Simulation summary

When tetragonal LiRaCl₃ (lithium radium chloride) (P4/mbm, No. 127) is calculated with r²SCAN (remark: without LO-TO splitting), the highest-frequency Γ mode without LO–TO splitting is 320 cm⁻¹.
When orthorhombic Na₂AuSb (sodium gold antimonide) (Cmcm, No. 63) is calculated with r²SCAN+rVV10 (remark: without LO-TO splitting), the highest-frequency Γ mode without LO–TO splitting is 205 cm⁻¹.
When K4Te3 (R-3m) is calculated with r²SCAN+rVV10 (remark: without LO-TO splitting), the highest-frequency Γ mode without LO–TO splitting is 131 cm⁻¹.
When orthorhombic BiSI (bismuth sulfoiodide) (Pmmn, No. 59) is calculated with r²SCAN+rVV10 (remark: without LO-TO splitting), the highest-frequency Γ mode without LO–TO splitting is 214 cm⁻¹. As measured, BiSI (Pnma) has a highest zone-centre phonon of 284 cm⁻¹ (film, Raman).
When K3Be2(N3)N2 (Aea2) is calculated with r²SCAN (remark: without LO-TO splitting), the highest-frequency Γ mode without LO–TO splitting is 2130 cm⁻¹.
We ran r²SCAN on trigonal LaAcO₃ (lanthanum actinium oxide) (P3m1, No. 156) (remark: without LO-TO splitting) and found that its highest-frequency Γ mode without LO–TO splitting is 444 cm⁻¹.
We ran r²SCAN on LiNbO3-type zinc metatitanate (R3c, No. 161) (remark: without LO-TO splitting) and found that its highest-frequency Γ mode without LO–TO splitting is 783 cm⁻¹.
We ran r²SCAN on ErVO4 (I41/a) (remark: without LO-TO splitting) and found that its highest-frequency Γ mode without LO–TO splitting is 847 cm⁻¹. As measured, ErVO4 (I41/amd) has a highest zone-centre phonon of 890 cm⁻¹ (Raman).